| Formula | Space group | System | experiment | Method | Remark | Calculated lowest direct band-gap energy E_dir [eV] |
|---|---|---|---|---|---|---|
| Al2O6ScY | P-3m1, trigonal | (10-10)-plane biaxial strain: -2.4% | - | HSE06 hybrid DFT | - | 6.134 |
| Ca2O6SnZr | Fm-3m, cubic | pressure: 20 GPa | - | PBE0@PBE | - | 6.971 |
| magnesium silicon nitride | R-3m, rhombohedral | - | MgSiN2 (Pna21): smallest direct gap 6.35 eV (film, optical transmittance) | HSE06@PBE | - | 6.657 |
| KNiPS4 | P42/mnm, tetragonal | (001)-plane biaxial strain: +3% | - | WC | - | 0.847 |
| Ge2HfO6Ti | P4/mmm, tetragonal | - | - | r2SCAN meta-GGA | - | 2.043 |
| AsGa3PSb | Cm, monoclinic | - | - | WC | - | 0.360 |
| Cl3K2Na | P-3m1, trigonal | (0001)-plane biaxial strain: +0.75% | - | HSE06@PBE | - | 6.395 |
| InN3Sc2 | P4/mmm, tetragonal | ε = +4.5% along [001], all other strain components zero | - | DFT (PBE) | - | 0.394 |
| InGaAl2O6 | Cm | -0.5% biaxial strain in the (001) plane | - | HSE06@PBE | - | 4.526 |
| AgBr4Sc | P2/m, monoclinic | -2.4% uniaxial strain parallel to [001] | - | PBE+D3(BJ) | - | 1.355 |
| ordered Zr0.5Ti0.5O2 | P-4m2, tetragonal | - | Zr0.5Ti0.5O2 (alloy, Pbcn): band gap 3.65 eV (diffuse reflectance at room temperature) | GW (G0W0@PBE) | - | 3.938 |
| SnPbBr4 | P2/m | - | - | rev-vdW-DF2 | - | 2.064 |
| CdIn4As4S | R3m | +1% biaxial strain in the (10-10) plane | - | r2SCAN meta-GGA | doubtful: the gap is so narrow that the bands may be crossed or inverted | 0.026 |
| 4H-germanium | - | pressure: 3 GPa | - | r2SCAN meta-GGA | - | 0.222 |
| InGa2BN4 | P3m1 | - | - | r2SCAN meta-GGA | - | 1.171 |
| Na2Hf3Cl8 | R3m | +3% biaxial strain in the (11-20) plane | - | rev-vdW-DF2 | - | 0.456 |
| O6Pb2SnTi | P4/mmm, tetragonal | - | - | BLYP | - | 2.471 |
| CdS6Zn5 | P3m1, trigonal | pressure: 1 GPa | - | HSE06@PBE | - | 2.678 |
| In2AlGaSSe3 | P3m1 | -1.6% uniaxial strain along [1-100] | - | HSE06@PBE | - | 1.441 |
| rhombohedral germanium(II) selenide | - | - | GeSe (Pnma): smallest direct gap 1.15 eV (single crystal, room-temperature absorption) | GW (G0W0@PBE) | doubtful: the step to a band edge, which was taken from another method's bands, may not hold here | 0.180 |
| Ge2O6Sn | C2, monoclinic | - | - | PW91 | - | 2.842 |
| ordered Ge0.5Si0.5O2 | Cmmm, orthorhombic | (001)-plane biaxial strain: +0.8% | - | DFT (PBE) | - | 2.607 |
| rhombohedral barium metatitanate | - | (0001)-plane biaxial strain: +4.5% | unstrained BaTiO3 (tetragonal, P4mm): smallest direct gap 3.05 eV (single crystal, 298 K, from k^2 extrapolation, optical absorption edge) | DFT (PBE) | - | 3.104 |
| MgO8Sn6Zn | - | two-dimensional crystal, +2% in-plane biaxial strain | - | HSE06 hybrid DFT | - | 3.601 |
| BiClO2Pb | Cmcm, orthorhombic | - | optical gap 2.45 eV (at an unstated temperature, by diffuse reflectance, on a powder) | HSEsol | - | 2.890 |
| ordered Si0.5Ge0.25Sn0.25 | P-4m2, tetragonal | (110)-plane biaxial strain: -1% | - | DFT (PBEsol) | doubtful: the gap is so narrow that the bands may be crossed or inverted | 0.121 |
| cubic hafnium(IV) oxide | Fm-3m, cubic | - | HfO2 (phase not stated): smallest direct gap 5.9 eV | GW (G0W0@LDA) | - | 5.618 |
| CuPt-ordered InGaAs2 | R3m | - | Ga0.5In0.5As (alloy, F-43m): band gap 0.72 eV (polycrystal, 300 K, direct, n = 5e16 to 2.5e18 cm-3, photoconductivity) | r2SCAN meta-GGA | doubtful: the gap is so narrow that the bands may be crossed or inverted | 0.117 |
| Sn3SiS8 | P-3m1 | - | - | HSE06 hybrid DFT | - | 2.261 |
| RbKAl2Cl8 | Cmmm | - | - | HSE06+D3(BJ) | - | 5.098 |
| HgMgO4Zn2 | Pm, monoclinic | - | - | r2SCAN meta-GGA | - | 0.346 |
| MgS3Ti | P1, triclinic | - | - | HSE06 hybrid DFT | - | 0.963 |